DFT results

rutile tin(IV) oxide (P42/mnm), +3% biaxial strain parallel to (001) / GGA-PBE (remark: doubtful: the gap is so narrow that the bands may be crossed or inverted) / computed min. direct gap: 0.040 eV; vs measured: SnO2 (P42/mnm): band gap = 3.7 eV (n-type)
GaAs (gallium monoarsenide) / GFN1-xTB (tight binding) / modulus of rigidity (Hill average): 29.06 GPa / E_VRH: 74.32 GPa / c11: 83.48 GPa / c12: 42.30 GPa / c44: 36.60 GPa / Hill-averaged Poisson ratio: 0.279; vs measured: shear modulus = 46.6 GPa, Young's modulus = 117 GPa, C11 = 120 GPa, C12 = 53.8 GPa (zincblende, 300 K, recommended value), C44 = 59.4 GPa (at room temperature, on a single crystal), Poisson's ratio = 0.24
InGaNAs (P3m1) / r2SCAN+rVV10 (remark: doubtful) / average electron speed at the Fermi level: 3.596 10⁵ m/s
Mg2CdZnSe4 (Pm) / r2SCAN+D3(BJ) / atomic volume: 25.6 Å3/atom
Ta2NbGe6 (C222), +1% biaxial strain parallel to (010) / GGA-PBEsol / atomic volume: 16.1 Å3/atom
Ga3NPAs (P3m1), on the lattice of Al3NPAs / HSEsol / computed Eg: 0.00 eV
β-zinc pyrovanadate, +3% biaxial strain parallel to (010) / AM05+U / hole effective mass mh* harmonically averaged over directions: 1.675 m_e
MoSiC2 (P3m1), (0001) in-plane biaxial strain of +2.4%, no out-of-plane cell relaxation / GGA-PBE / electronic density of states near the Fermi level (within about 0.2 eV): 0.312 states/eV per atom / average electron speed at the Fermi level: 3.313 10⁵ m/s / energy relative to the unstrained structure: 20.04 meV per atom / mean in-plane stress σ∥ (positive = tensile): 10.76 GPa
AgHg2InSe4 (Cm) / MACE-MPA-0 (machine-learned potential) / atomic volume: 30.2 Å3/atom
Ga6O (R-3m) / MACE-MPA-0 (machine-learned potential) (remark: without LO-TO splitting) / highest-frequency Γ mode without LO–TO splitting: 506 cm-1
Mn3Ga (P21/m), +0.5% biaxial strain parallel to (010) / GGA-PBE (remark: doubtful: the run may have ended in a false, metastable or unconverged electronic or spin state) / magnetic moment: 0.00 μB/atom; vs measured: unstrained Mn3Ga (tetragonal D0_22, I4/mmm): saturation moment per atom = 0.25 μB (approximate value)
ZrPt2NiSi4 (Pm), -2.4% [001] uniaxial strain / GGA-PBEsol / distance from zirconium to the furthest atom in its first coordination sphere: 3.011 Å / mean lateral strain ε_lat: 1.077 %
β-lithium aluminide (Fd-3m) / r²SCAN (remark: without LO-TO splitting) / highest-frequency Γ mode without LO–TO splitting: 364 cm-1
Fe2Ni3 (R-3m), +1.5% biaxial strain parallel to (0001) / EAM (force field) / atomic volume: 11.2 Å3/atom
ZrTiSi2 (Pmn21), +1% biaxial strain in the (001) plane / MS2 / electronic density of states near the Fermi level (within about 0.2 eV): 0.262 states/eV per atom
In3GaP4 (P-43m), -2% biaxial strain parallel to (001) / HSE06@PBE / computed min. direct gap: 1.603 eV; vs measured: In0.75Ga0.25P (P63mc): band gap = 1.6 eV (nanostructure, 10 K, photoluminescence assigned to band-to-band emission)
GaAlAs2 (P3m1), under 1.5 GPa / PBE+D3(BJ) / atomic volume: 22.5 Å3/atom
RhNiAl2 (P4/mmm) / GGA-PBE / bulk modulus: 173 GPa
CdZn5S5Te (P3m1) / Stillinger-Weber (force field) / atomic volume: 22.0 Å3/atom
orthorhombic dicalcium silicide, +5.4% [100]/[010] shear strain / r²SCAN / computed min. direct gap: 0.532 eV; vs measured: unstrained Ca2Si (Pnma): band gap = 0.9 eV (298 K)
Sc2InGa2N5 (Immm) / r²SCAN (remark: doubtful) / hole effective mass mh* harmonically averaged over directions: 0.483 m_e
SnMoO4F2 (Pmmm), under 2 GPa / LDA / electronic density of states near the Fermi level (within about 0.2 eV): 0.234 states/eV per atom
trigonal dititanium carbide (R-3m) / LDA (remark: doubtful: it includes the strain energy of another functional's geometry) / E_f: -0.69 eV per atom
RuNi2Cd (Fm-3m) / GGA-PBEsol / unit-cell parameter a: 5.967 Å / density ρ: 10.34 g/cm^3 / mean nearest-neighbor separation: 2.584 Å